* CuNiCo₂O₄ (copper nickel cobalt oxide) in #10: r2SCAN+U formation energy -1.1 eV per atom
* LiHCl₂ in #166: HSE06 calculated band gap 7.4 eV
* Ca₃Cu₂Al₂As₄ (calcium copper aluminum arsenide) in #166: r2SCAN+rVV10 density 4.26 g/cm³, cohesive energy 4.03 eV/atom
* La₂IrPtI (lanthanum iridium platinum iodide) in #187: r2SCAN+rVV10 magnetic moment 0.0 μB per atom
* L12 LaPd3 in Pm-3m: r²SCAN phonon-limited resistivity at 300 K along the best direction in r2SCAN 7.79 μΩ cm, ratio of the highest to the lowest resistivity by direction in r2SCAN 1, phonon-limited resistivity at 77 K by Ziman's formula in r2SCAN 1.54 μΩ cm, rise of the phonon-limited resistivity with temperature at 300 K in r2SCAN 0.35 % per K, Drude lifetime of the electrons at 300 K in r2SCAN 29.5 fs, plasma energy in r2SCAN 4.61 eV
* LuN₆ (lutetium nitride) in #176: r²SCAN magnetic moment 0.0 μB per atom
* ordered Sn₀.₂Ge₀.₈Te in #160: r2SCAN+rVV10 calculated least direct gap 0.60 eV
* AgPbO₂ (silver lead oxide) in #166: r²SCAN root-mean-square Fermi velocity 4.45 10⁵ m/s
* NbO₂Cl in #11: r2SCAN+rVV10 static dielectric constant 21
* Bi₂CdZrO₆ (bismuth cadmium zirconium oxide) in #146: HSE06 calculated band gap 4.2 eV
* Ca2GaSn in Amm2: isotropic Eliashberg theory in PBEsol superconducting temperature by isotropic Eliashberg theory 0.0 K
* Pt-Hg compound PtHg₄ in #229: linear response in PBEsol electron-phonon coupling λ 0.20
* Li₂AuN (lithium gold nitride) in #216: PBEsol density 8.31 g/cm³, states at Fermi level 0.20 per eV per atom
* NaBiF₆ (sodium bismuth fluoride) in #148: r²SCAN volume 16 Å³ per atom; vs expt.: volume 16.36 Å³/atom (diffraction)
* Mg5InGa in P4/mmm: r²SCAN energy above competing phases 1 meV/atom, states at Fermi level 0.30 per eV per atom
* cubic perovskite BaSiO₃: HSE06 calculated least direct gap 3.33 eV, density 6.59 g/cm³, energy above competing phases 554 meV/atom; vs expt.: BaSiO3 (P212121): density 4.4 g/cm³ (given as specific gravity)
* half-Heusler MgPdSb in #216: PBEsol phonon-limited resistivity at 300 K along the best direction 10.00 μΩ cm, ratio of the highest to the lowest resistivity by direction 1.00, phonon-limited resistivity at 77 K by Ziman's formula 1.77 μΩ cm, rise of the phonon-limited resistivity with temperature at 300 K 0.355 % per K, Drude lifetime of the electrons at 300 K 12.7 fs, plasma energy in PBEsol 6.21 eV
* Pd-Ga compound PdGa₂ in #225: r²SCAN mean absorption of a small sphere in water from 700 to 1350 nm 1.7 μm² per μm³, mean absorption of a small sphere in water from 400 to 700 nm 20.5 μm² per μm³
* LiInS₂ (lithium indium sulfide) in #65: r²SCAN binding energy of the lowest exciton with the ions' screening 0.0858 eV, radius of the lowest exciton with the ions' screening 12.5 Å, phonon energy under which nine tenths of the ions' screening lies 54 meV, share by which the ions weaken the lowest exciton's binding 43 %, ratio of the direct exciton's binding energy to the energy of the highest polar phonons 1.60
* Cs₂Se (cesium selenide) in #43: r2SCAN+rVV10 formation energy -1.2 eV per atom
* KAlGe₂O₆ in #162: a learned potential, on a structure that the potential relaxed and DFT didn't volume by a learned potential, on a structure that it relaxed and DFT didn't 13.36 Å³ per atom, formation energy by a learned potential, on a structure that it relaxed and DFT didn't -2.386 eV per atom, energy above rivals by a learned potential, on a structure that it relaxed and DFT didn't 62 meV per atom
* Ca-Pt-Cd compound Ca₂Pt₂Cd in #71: r2SCAN+rVV10 width of the hyperbolic range of photon energy 0.00 eV, chroma C* 5, lightness L* 73, redness a* -3, yellowness b* 4, least plasma energy over polarisations 4.25 eV
* BaICl in #189, temperature: 300: Boltzmann equation in PET-MAD, on a structure that the potential relaxed and DFT didn't share of the lattice thermal conductivity that is tunnelling between modes at 300 K by the Boltzmann equation in a learned potential 14 %, share of the heat-carrying phonons' scattering that is by four-phonon collisions at 300 K by the Boltzmann equation in a learned potential 11 %, free path beyond which half of the heat is carried at 300 K by the Boltzmann equation in a learned potential 9.1 nm
* KWSbO₆ in #46: HSE06 calculated band gap 4.5 eV
* Lu-Zr-Ni compound LuZr₃Ni₂ in #65: r²SCAN volume 19 Å³ per atom
* ordered KBr₀.₅Cl₀.₅ in #166: the Bethe-Salpeter equation (on r2SCAN's bands) total oscillator strength of the first bright exciton 3.80 per nm³, height of the lowest singlet exciton above the lowest triplet 156.6 meV, best-polarised oscillator strength of the first bright exciton 5.7 per nm³, binding energy of the lowest singlet exciton by the Bethe-Salpeter equation 1.028 eV, height of the first bright exciton above the lowest singlet 0.000 meV, separation of the lowest singlet from the first that isn't dark 0.000 meV
* cubic BaZrO₃ in #221, element: Ba: r2SCAN, harmonic lowest optical phonon at Γ (negative if imaginary) by r2SCAN 104 cm⁻¹, highest phonon at Γ without the LO shift by r2SCAN 495 cm⁻¹, lowest phonon among the waves that double the cell (negative if imaginary) by r2SCAN -22 cm⁻¹, most imaginary phonon (negative, or 0 if there is none) by r2SCAN -22 cm⁻¹, top of the phonon spectrum by r2SCAN 800 cm⁻¹; vs expt.: highest zone-centre phonon 520 cm⁻¹ (cubic perovskite, ceramic, IR spectroscopy)
* NaBeF₃ (sodium beryllium fluoride) in #20: HSE06 calculated band gap 9.7 eV
* Li₄LaAsI₄ in #139: r2SCAN+rVV10 electrons' least distance to the next band, among the states near their edge 0.24 eV, holes' least distance to the next band, among the states near their edge 0.00 eV, distance from the electrons' edge to the other spin's 0.00 eV, distance from the holes' edge to the other spin's 0.00 eV, mean electron mass within the layers 0.16 mₑ
* Mo-Tc compound Mo₃Tc in #225, wavelength: 633, thickness: 10: r2SCAN, from the optical spectrum plasma energy of the free electrons 7.98 eV
* Ba₂Sr₂Ti₃GeO₁₂ in #166: a fit to the RPA's screening (on r2SCAN's bands) inverse range of the screening 1.41 Å⁻¹
* AgBaTeF in #129: r2SCAN+rVV10 magnetic moment 0.0 μB per atom